Computed values

According to SG4, SrCa₃Hf₄Sb₈ (space group R-3m) (at 6 GPa) has a density of states within about 0.4 eV of the Fermi level of 0.251 states/eV per atom.
At the PBEsol level, La4Pb3 (space group R-3) shows an elastic constant C33 of 52.73 GPa, an elastic constant C44 of 27.40 GPa, a Poisson's ratio (Hill average) of 0.313, a longitudinal speed of sound in a polycrystal of 2.892 km/s, a transverse speed of sound in a polycrystal of 1.509 km/s and an elastic Debye temperature of 156.8 K.
According to GAM, ThCuPO (space group P4/nmm) (+1% biaxial strain in the (110) plane) has a density of states within about 0.2 eV of the Fermi level of 0.062 states/eV per atom, an energy relative to the unstrained cell of 1.745 meV/atom and a mean in-plane stress, positive in tension of 2.207 GPa.
According to rVV10, C₃₈H₂₂ (space group P2₁/c) (at 2 GPa) has a volume of 9.2 Å³/atom. In experiments on C38H22 (P21/c) at ambient pressure, the volume is 10.64 Å³/atom (173 K, diffraction).
According to vdW-DF3-opt1, Hf₃Sn (space group P6₃/mmc) (remark: doubtful: it includes the strain energy of another functional's geometry) has a formation energy of -0.27 eV/atom.
At the HSE06 level, rosiaite-type NiSb₂O₆ shows a largest spin moment on one atom of 1.782 μB. Measurements on NiSb2O6 (P42/mnm) find an ordered moment of 1.6 μB (for Ni, 1.5 K, neutron powder diffraction).
At the r2SCAN level, Sn2Zn2SeTe3 (space group Cmmm) shows a formation energy of -0.24 eV/atom.
According to MACE-MPA-0 (machine-learned potential), Ge₂Si₂C (space group Imm2) (at 4 GPa) (remark: doubtful: it relaxed to a cell whose proportions differ from the given one's by over 8%) has a volume of 16.2 Å³/atom.